Computed values

formula & symmetry & case & method & remark & result & observed \\
\hline
Si5C2Ge3 & R3m, No. 160 & at p = 8 GPa & DFT-PBEsol & without LO-TO splitting & highest optical phonon frequency at Γ 748 cm^-1 & - \\
InNaO2 & R-3m, No. 166 & - & DFT-r2SCAN & - & crystal density 5.700 g/cc; mean nearest-neighbor separation 2.261 Å; cell parameter a 3.241 Å; cell parameter along the c axis 16.32 Å; mean bond length between the Na site and its 6 nearest neighbours 2.432 Å & a = 3.235 Å (rhombohedral delafossite, hexagonal setting) \\
PbMgSe2 & Pmn21, No. 31 & - & DFT (LDA) & - & lowest optical-branch frequency at the BZ center (negative for an imaginary mode) -25.61 cm^-1 & - \\
tetragonal WB & - & - & DFT (LDA) & - & N(E) within ~0.2 eV of E_F 0.300 states/eV per atom & - \\
AgCuZr4 & P4/mmm, No. 123 & in the Zr4AuAg lattice & rMS-RPBEl & - & N(E) within ~0.2 eV of E_F 0.644 states/eV per atom & - \\
Mo2TaTi & F-43m, No. 216 & - & r²SCAN+SOC & - & enthalpy of formation -0.06 eV/atom & - \\
Zn3CdMg2Te6 & P3m1, No. 156 & +2.4% biaxial strain in (0001), no Poisson relaxation & DFT-PBEsol & without LO-TO splitting & highest optical phonon frequency at Γ 270 cm^-1 & - \\
Ga6P2As3Sb & P-4m2 & +2% biaxial strain in the (001) plane & DFT-HSE06 & - & cell parameter a 4.100 Å; cell parameter along the c axis 16.77 Å; crystal density 4.871 g/cc; mean nearest-neighbor separation 2.463 Å; minimum first-shell coordination distance d_min of Sb 2.604 Å; distance from Sb to its farthest first-shell neighbor 2.604 Å & - \\